As measured, V4O7 (P-1) has a volume of 9.82 Å³/atom (diffraction). We ran hybrid DFT (HSE06) on Magnéli phase V$_4$O$_7$ and found that its average volume per atom is 10 Å³ per atom. We ran r2SCAN+rVV10 on PbIF (I4/mmm) and found that its D$_{calc}$ is 6.54 g/cm^3, its energy relative to competing phases is 27 meV atom⁻¹ and its cohesive energy is 3.47 eV atom⁻¹.